crystal, space group, case, functional, result, experiment
Sn2ZrHfO8, P422, -, DFT-r2SCAN, electron band mass 0.47 m0, -
Pb2ZrTiO6, Amm2, -, DFT-PBEsol, formation energy -2.48 eV/atom, -
Sn2CuAg5, Pmm2, uniaxial strain ε = +1.2% along [100], WC, DOS near EF (about ±0.2 eV) 0.276 states/eV per atom, -
PdTi2ZrSi4, Pm, -, revPBE, DOS near EF (about ±0.2 eV) 0.624 states/eV per atom, -
iron chromium sulfide, Fd-3m, "+2.4% strain along [110], no Poisson relaxation", DFT-HSE06, net magnetic moment μ 0.29 Bohr magnetons per atom, "unstrained FeCr2S4 (normal spinel, Fd-3m): saturation moment per atom 0.2686 μB (single crystal, 4.2 K, SQUID magnetometry)"
NiMnCl2I2, Cm, "+2.4% strain along [001], no Poisson relaxation", rev-vdW-DF2, "largest on-site spin moment 4.361 μ_B; elastic strain energy 2.302 meV atom⁻¹; σ (uniaxial, tension positive) 1.358 GPa", -
titanium mononitride, -, -, PW91, formation energy -1.77 eV/atom, formation enthalpy -80.5 kcal/mol (face-centred cubic)
gamma-GaSe, R3m, "+2.4% biaxial strain in the (0001) plane, other dimensions held", r²SCAN+D3(BJ), electron band mass 0.13 m0, "unstrained GaSe (hexagonal, P63/mmc): electron mass 1.6 m_e (along c)"
NbTiN2, R-3m, -, MACE-MPA-0 (machine-learned potential), lowest optical phonon frequency at Γ (imaginary shown as negative) 106.2 cm^-1, -
Zn3SSe2, I-4m2, uniaxial strain ε = -3% along [001], DFT-r2SCAN, atomic volume 21.3 Å^3/atom, -
Pb2TiO4, I4/mmm, -, DFT-PBEsol, lowest optical phonon frequency at Γ (imaginary shown as negative) -110.9 cm^-1; one-third of the trace of the high-frequency dielectric tensor 8.601, -
ordered Sn0.4Si0.6, Imm2, under biaxial strain of -0.5% in the (100) plane, GFN1-xTB (tight binding), elastic strain energy 0.459 meV atom⁻¹; average of the two in-plane principal stresses (tension taken as positive) -0.639 GPa, -